DFT results

Compound & Symmetry & System & Functional & Remark & Result & expt. \\
\hline
hcp elemental silver & - & - & LDA & - & density of states within about 0.2 eV of the Fermi level 0.286 states/eV per atom; mean Fermi velocity 12.41 10⁵ m/s & - \\
SiGe & P-6m2, no. 187 & biaxially strained by -1% in the (10-10) plane & GW (G0W0 from PBE) & - & theoretical band gap 0.70 eV & Si0.5Ge0.5 (alloy, amorphous): optical gap 1.43 eV (film, hydrogenated a-Si,Ge:H, about 50 at.% Ge, magnetron sputtered, Tauc plot) \\
B2 NiAl & Pm-3m & - & PET-OMat-S (machine-learned potential) & - & formation energy -0.66 eV/atom & formation enthalpy -118 kJ/mol \\
yavapaiite-type BaGeP$_{2}$O$_{8}$ & - & - & PBEsol & - & formation energy -2.46 eV/atom & - \\
Al$_{2}$NP & R3m, no. 160 & - & LAK & doubtful: the gap is so narrow that the bands may be inverted & hole mass (harmonic mean over directions) 0.390 m_e & - \\
GaAl$_{4}$As$_{5}$ & Cm, no. 8 & - & HSE06@PBE & - & theoretical smallest direct gap 2.393 eV & - \\
NbMoCSi & R3m, no. 160 & - & LDA & - & theoretical band gap 0.00 eV & - \\
SnZnO$_{2}$ & R3m, no. 160 & - & PBEsol & - & formation energy -1.20 eV/atom & - \\
magnetite (ferrosoferric oxide) & Fd-3m, no. 227 & - & PBEsol & - & volume 10.1 Å³/atom & volume 10.53 Å³/atom (10 K, diffraction) \\
BePbSSe & P3m1 & - & PET-OMAD-S (machine-learned potential) & without LO-TO splitting & highest zone-center phonon frequency 456 cm-1 & - \\
Sb$_{2}$STe$_{2}$ & R3m, no. 160 & biaxially strained by +1% in the (0001) plane & LDA & - & lowest optical phonon at the zone centre (negative if imaginary) 53.13 cm⁻¹ & - \\
fcc calcium metal & - & - & RPBE & - & density of states within about 0.2 eV of the Fermi level 1.194 states/eV per atom; mean Fermi velocity 4.563 10⁵ m/s; shear modulus (Hill average) 8.91 GPa; Young's modulus (Hill average) 23.70 GPa; elastic constant C11 26.73 GPa; elastic constant C12 21.61 GPa & shear modulus 7.5 GPa (fcc), Young's modulus 20.7 GPa, C11 28 GPa, C12 18.2 GPa \\
In4AlAs5 & I-4m2 & -2.4% uniaxial strain along [100], other dimensions held & PBEsol & - & energy relative to the unstrained cell 5.428 meV/atom; uniaxial stress, positive in tension -2.603 GPa & - \\
LiGdO$_{2}$ & I4$_{1}$/amd, no. 141 & - & PBEsol & - & density 6.143 g/cm³; mean distance to the nearest neighbour 2.255 Å; lattice constant a 4.463 Å; lattice constant c 10.65 Å; mean distance from the Gd site to its 6 nearest neighbours 2.283 Å & - \\
Ti (titanium) & P6/mmm, no. 191 & at 8 GPa & MEAM (force field) & - & lowest optical phonon at the zone centre (negative if imaginary) 61.76 cm⁻¹ & - \\
Ga$_{3}$AlB$_{2}$N$_{6}$ & Cm, no. 8 & at 2.5 GPa & rev-vdW-DF2 & doubtful & hole mass (harmonic mean over directions) 0.714 m_e & - \\
CoPtFe$_{2}$ & Pmmm, no. 47 & - & PBEsol & - & net magnetic moment 1.81 μB/atom & - \\
CdZnS$_{2}$ & P-4m2, no. 115 & - & PBEsol & - & volume 21.8 Å³/atom & - \\
Tl$_{3}$NbSe$_{4}$ & I-43m, no. 217 & - & PBE & - & hole mass (harmonic mean over directions) 0.725 m_e & - \\
FeCo$_{2}$ & P-3m1, no. 164 & - & EAM (force field) & - & volume 11.2 Å³/atom & - \\
B2 cobalt monoaluminide & - & - & PBEsol & - & lattice constant a 2.823 Å; density 6.342 g/cm³; mean distance to the nearest neighbour 2.445 Å & a = 2.87 Å (β, cP2), density 6.04 g/cm³ \\
ZnTi$_{2}$P$_{2}$Cl$_{2}$ & Cm, no. 8 & - & r2SCAN & - & theoretical band gap 0.00 eV & - \\
YScN$_{2}$ & P4/mmm, no. 123 & - & r2SCAN & doubtful & mean electron effective mass 0.23 m_e & - \\
K3CrV2O8 & P-3m1 & - & PBE+U & - & net magnetic moment 0.00 μB/atom & - \\